[DFT (r2SCAN)] Nd2CuO4 in I4/mmm, #139: electronic DOS in a window of about ±0.2 eV centered on the Fermi energy = 1.220 states/eV per atom, DOS spin polarization near E_F = 93.67 %, maximum atom-resolved spin moment = 2.618 Bohr magnetons; vs observed: ordered moment 1.3 μB (for Nd, roughly, at 0.4 K, by neutron scattering, on a single crystal)
[DFT-PBE] Ni2InSn in Fm-3m, #225, under biaxial strain of -1% in the (001) plane: mass density = 9.239 g/cm³, mean nearest-neighbour distance = 2.736 Å, shortest In nearest-neighbour distance = 2.736 Å, longest center-to-vertex distance in the In coordination polyhedron = 2.736 Å, ε_⊥ (normal to the (001) plane) = 1.401 %
[DFT-PBEsol] spinel MnIn2O4: unit cell dimension a = 8.991 Å, mass density = 6.371 g/cm³, mean nearest-neighbour distance = 2.096 Å; vs observed: a = 9.007 Å (powder)
[DFT-PBE] Al5BN3P3 in Cm, #8, external pressure of 12 GPa: electronic DOS in a window of about ±0.4 eV centered on the Fermi energy = 0.146 states/eV per atom
[DFT-PBE] κ-Fe3AlC in Pm-3m: electronic DOS in a window of about ±0.2 eV centered on the Fermi energy = 0.934 states/eV per atom, DOS spin polarization near E_F = -55.27 %, maximum atom-resolved spin moment = 1.076 Bohr magnetons
[DFT-PBEsol] ordered W0.5Mo0.5N in Imm2, #44, uniaxial strain ∥ [100]: +0.5%: strain energy per atom = 0.373 meV/atom, uniaxial stress σ (positive in tension) = 2.648 GPa
[optB88-vdW] MnCoAlSi in F-43m, #216: calculated band gap = 0.00 eV
[DFT-PBE] 2H-GaSb, under biaxial strain of +3.6% in the (0001) plane: strain energy per atom = 22.37 meV/atom, average of the two in-plane principal stresses (tension taken as positive) = 3.164 GPa
[DFT-PBE] RbZn2BO3Cl2 in R32: average volume per atom = 22.5 A^3/atom
[HSE06@PBE] YB3O6 in Ibam, #72, under biaxial strain of -2.4% in the (100) plane: calculated band gap = 7.13 eV
[RPBE] CoPtNi2 in Cmmm, #65: electronic DOS in a window of about ±0.2 eV centered on the Fermi energy = 1.328 states/eV per atom, average v_F = 2.560 10⁵ m/s, DOS spin polarization near E_F = -69.75 %, maximum atom-resolved spin moment = 1.897 Bohr magnetons
[DFT-PBEsol] HfZrMn4 in P63mc, no spin: electronic DOS in a window of about ±0.4 eV centered on the Fermi energy = 1.326 states/eV per atom, total energy relative to the ferromagnetically initialized calculation = 1.99 meV per Mn atom
[PET-OMAD-S (machine-learned potential)] WMo2N3 in Cmc21, #36: enthalpy of formation = -0.55 eV atom⁻¹
[DFT (r2SCAN)] Dion–Jacobson RbLaTa2O7, +3% equibiaxial strain in (110), other strain components zero: calculated band gap = 2.69 eV; vs observed: RbLaTa2O7 (P4/mmm): optical gap 3.88 eV (roughly, at an unstated temperature, from a Tauc plot, on a powder)
[hybrid DFT (HSE06)] SrCaTi2O6 in I-42m, #121, under biaxial strain of -3.6% in the (001) plane: calculated band gap = 3.83 eV
[MACE-MPA-0 (machine-learned potential)] MgZr2TiBi2 in Immm, +1% biaxial strain in the (001) plane (remark: doubtful: it relaxed to a cell whose proportions differ from the given one's by over 8%): strain energy per atom = 1.475 meV/atom, average of the two in-plane principal stresses (tension taken as positive) = 1.051 GPa